Formula, Symmetry, System, Functional, Remark, Result, experiment
Ge1 Mo3 Nb3 Sn1, No. 146, -, DFT-HSE06, -, ΔE_f -0.27 eV/atom, -
Cs2 O2 Pd1, No. 71, -, DFT-PBEsol, -, cell volume per atom 19.6 Å³ per atom, -
D03 Cu3Sn, -, at 8 GPa, PBEsol+D3(BJ), -, D(E) averaged from about 0.2 eV below to about 0.2 eV above E_F 0.196 states/eV per atom; average Fermi velocity 13.15 10⁵ m/s, -
cubic spinel CdIn2O4, -, at 8 GPa, DFT-PBEsol, -, cell volume per atom 13.2 Å³ per atom, CdIn2O4 (Fd-3m) at ambient pressure: volume = 13.75 Å³/atom (diffraction)
N1 Nb1 O2 Sr1, No. 99, -, MS2, -, structural energy difference relative to the Ima2 form 31.91 meV atom⁻¹, -
Sb1 Se2, No. 205, -, r2SCAN+D3(BJ), -, cell volume per atom 26.1 Å³ per atom, -
Ca2 Cd1 P1 Sb1, No. 36, uniaxially strained by +1% along [100], DFT-HSE06, -, "calculated direct gap E_g,dir 1.427 eV", -
Al3 Co2 Pd1 Zr3, No. 189, -, DFT-r2SCAN, -, ΔE_f -0.63 eV/atom, -
TaCo, Pm-3m, -, DFT-HSE06, not the ground state, D(E) averaged from about 0.2 eV below to about 0.2 eV above E_F 0.179 states/eV per atom; spin polarisation near the Fermi level 24.48 %; largest local magnetic moment (spin contribution) 1.851 μB, -
Mg1 Ni2 Sb2 Zr1, No. 160, -, DFT (LDA), -, cell volume per atom 17.8 Å³ per atom, -
Au1 Eu1, No. 63, -, PET-OMat-S (machine-learned potential), -, lowest zone-centre optic mode frequency (negative when imaginary) 57.22 cm⁻¹, -
Co3 Cu4 Hf3, No. 156, -, DFT-r2SCAN, -, net spin moment 0.57 Bohr magnetons per atom, -
C2H8CdI2N4Se2, No. 14, -, DFT-PBEsol, doubtful: it includes the strain energy of another functional's geometry, ΔE_f -0.34 eV/atom, -
In1 N2 Sc1, No. 156, -, DFT-PBEsol, -, "calculated direct gap E_g,dir 0.872 eV", -
Br1 H3 Sn1, No. 36, -, PBEsol+D3(BJ), -, ΔE_f -0.23 eV/atom, -
Al4P2AsSb, P3m1, -, GFN1-xTB (tight binding), without LO-TO splitting, highest optical phonon frequency at Γ 416 cm⁻¹, -